At the GW (G₀W₀@PBE) level, trigonal Ca3P2 in P-3m1, No. 164 (under uniaxial strain of -2% in the [11-20] direction) shows a calculated min. direct gap of 2.742 eV. According to GGA-PBEsol, Ta2O5 in Cmmm (+1.6% biaxial strain in the (001) plane, other dimensions held) has a calculated min. direct gap of 2.765 eV. As measured, unstrained Ta2O5 (Amm2) has a band gap of 4.0 eV (powder, diffuse reflectance). At the HSE06@PBE level, monoclinic Al4As7In4Sb in Pm, No. 6 (ε_biax = +1% in the (001) plane, all other strains zero) shows a calculated min. direct gap of 0.795 eV. At the GGA-PBEsol level, rhombohedral ordered Ga0.75In0.25N in R-3m, No. 166 (at a pressure of 20 GPa) shows a calculated min. direct gap of 1.053 eV. Experimentally, Ga0.75In0.25N (alloy, P63mc) has a band gap of 2.55 eV (film, 105 nm, 295 K, optical transmission). According to rev-vdW-DF2, orthorhombic Mg2Pb3S4Se in Imm2, No. 44 has a calculated min. direct gap of 1.082 eV. At the HSE06@PBE level, orthorhombic GeHfTe4 in Cmc21, No. 36 (ε_biax = +1.5% in the (010) plane, all other strains zero) shows a calculated min. direct gap of 0.607 eV. At the HSE06@PBE level, orthorhombic AlB2N3 in Cmc21, No. 36 ((010)-plane biaxial strain: +1.6%) shows a calculated min. direct gap of 6.282 eV. According to PBE0, trigonal ordered Sc0.5Ga0.5N in P3m1, No. 156 (at the lattice parameters of ScAlN2) has a calculated min. direct gap of 4.247 eV. At the PBE0@PBE level, a sheet of WMoS3Se (-1.6% uniaxial strain in its plane, at right angles to a shortest lattice vector) shows a calculated min. direct gap of 2.945 eV. According to GGA-PBE, rhombohedral ordered Mg0.2Zn0.8S in R3m, No. 160 ((0001)-plane biaxial strain: +1%) has a calculated min. direct gap of 2.121 eV. At the LDA level, tetragonal ordered Hf0.5Zr0.5S2 in P-4m2, No. 115 shows a calculated min. direct gap of 0.663 eV. At the GGA-PBE level, trigonal Hf2O6Zr in P-3m1, No. 164 shows a calculated min. direct gap of 3.764 eV. According to HSE, CaFe2O4-type CaCo2O4 (under uniaxial strain of -0.5% in the [100] direction) has a calculated min. direct gap of 3.489 eV. According to HSE03, GeZrO4 in P-4m2 (on the lattice of HfZrO4) has a calculated min. direct gap of 1.122 eV. According to HSE06@PBE, monoclinic ordered Ge0.25Si0.75O2 in C2, No. 5 ((001)-plane biaxial strain: -1%) has a calculated min. direct gap of 6.606 eV. According to PW91, orthorhombic FNa2Te2Y in Cmmm, No. 65 has a calculated min. direct gap of 1.317 eV. At the GW (G₀W₀@PBE) level, trigonal AlAs3In2 in P3m1, No. 156 shows a calculated min. direct gap of 0.658 eV. At the B3LYP level, Cd2SnGeO6 in R3 (at 4 GPa) shows a calculated min. direct gap of 2.810 eV. According to r²SCAN0, orthorhombic O2Zr in Pca21, No. 29 (under uniaxial strain of +0.8% in the [001] direction) has a calculated min. direct gap of 6.735 eV. Experiment gives unstrained O2Zr (monoclinic, P21/c) a smallest direct gap of 5.3 eV (electron energy loss spectroscopy). At the RPBE level, orthorhombic Al2GaN4Y in Cmmm, No. 65 ((010)-plane biaxial strain: +1.5%) shows a calculated min. direct gap of 1.851 eV. At the r²SCAN level, monoclinic ordered InP0.5As0.5 in Cm, No. 8 shows a calculated min. direct gap of 0.311 eV. At the HSE level, rhombohedral ordered Ga0.5Al0.5As in R3m, No. 160 ((0001)-plane biaxial strain: -2.4%) shows a calculated min. direct gap of 2.074 eV. According to GGA-PBE, tetragonal GeHf3O8 in P4/mmm, No. 123 (remark: doubtful: the gap is so narrow that the bands may be crossed or inverted) has a calculated min. direct gap of 0.166 eV. At the HSEsol level, Ba2PbTiO6 in P4/mmm (at 8 GPa) shows a calculated min. direct gap of 2.052 eV. According to HSE06@PBE, In2AlPAs2 in Cm (at 4 GPa) has a calculated min. direct gap of 1.502 eV. According to WC, wurtzite SZn in P63mc, No. 186 (ε_biax = -2.4% in the (0001) plane, all other strains zero) has a calculated min. direct gap of 2.491 eV. In experiments on unstrained SZn (2H, P63mc), the band gap is 3.91 eV (2 K, gap at Gamma). According to PBEsol+D3, rhombohedral Al3As4Ga2Sb in R3m, No. 160 has a calculated min. direct gap of 0.258 eV. At the GGA-PBE level, monoclinic ordered Sn0.5Si0.5O2 in C2, No. 5 (under uniaxial strain of -3% in the [001] direction) shows a calculated min. direct gap of 2.908 eV. At the LDA level, tetragonal CdO2Pb in P4/nmm, No. 129 shows a calculated min. direct gap of 1.549 eV. According to mBJ, monoclinic CdO2Sn in P21/m, No. 11 has a calculated min. direct gap of 1.705 eV. According to HSE06@PBE, monoclinic H2Li2OS in Pm, No. 6 has a calculated min. direct gap of 4.604 eV. According to HSEsol, monoclinic ordered Si0.5Ge0.5O2 in P21/c, No. 14 has a calculated min. direct gap of 4.558 eV.